{"formula": "tetragonal zirconium dihydride", "xc": "GGA-PBEsol", "mean atomic volume [Å3/atom]": 8.9, "experimental value": "volume = 9.13 Å³/atom (diffraction)"}
{"formula": "Pt₃Pd₄NiSi₈", "sg": "Pm", "xc": "r²SCAN", "mean density of states in a window of roughly ±0.4 eV centred on EF [states/eV per atom]": 0.240}
{"formula": "Hg3SSeTe", "sg": "P3m1", "case": "-0.8% biaxial strain in the (0001) plane", "xc": "GGA-PBE", "mean atomic volume [Å3/atom]": 31.2}
{"formula": "Zr₄Pt₃NiGe₄", "sg": "R3m", "xc": "r²SCAN", "mh* (harmonic average over directions) [mₑ]": 0.458}
{"formula": "VFeSb", "sg": "F-43m", "xc": "GGA-PBE", "density ρ [g/cm3]": 7.819, "average nearest-neighbor distance [Å]": 2.507, "cell length a [Å]": 5.790, "average nearest-neighbor distance at the 4-coordinate V site [Å]": 2.507, "experimental value": "a = 5.823 Å (MgAgAs type (half-Heusler))"}
{"formula": "tantalum nitride", "sg": "I4₁md", "xc": "PBEsol0", "calculated direct band gap [eV]": 1.887}
{"formula": "magnesium sulfide", "sg": "Fm-3m", "case": "constrained to the MgSe lattice", "xc": "r²SCAN", "calculated band gap [eV]": 3.10}
{"formula": "GeZnO₂", "sg": "P4mm", "xc": "LDA", "remark": "doubtful", "mh* (harmonic average over directions) [mₑ]": 0.931}
{"formula": "NiAl₇", "sg": "Cmmm", "case": "uniaxial strain ε = -1% along [100]", "xc": "GGA-PBE", "longest Al–neighbour distance in the first coordination sphere [Å]": 3.127, "mean lateral strain ε_lat [%]": 0.310}
{"formula": "B1 zirconium nitride", "xc": "AM05", "mean density of states in a window of roughly ±0.2 eV centred on EF [states/eV per atom]": 0.328, "average electron speed at the Fermi level [10⁵ m/s]": 10.32}
{"formula": "2H-tungsten diselenide", "case": "uniaxial strain ε = -3% along [0001]", "xc": "LDA", "mean atomic volume [Å3/atom]": 19.0, "experimental value": "unstrained WSe2 (P63/mmc): volume = 20.15 Å³/atom (diffraction)"}
{"formula": "ilmenite-type MnNiO₃", "sg": "R-3", "case": "uniaxial strain ε = +1.5% along [1-100]", "xc": "r²SCAN", "remark": "not the ground state; doubtful", "mh* (harmonic average over directions) [mₑ]": 1.624}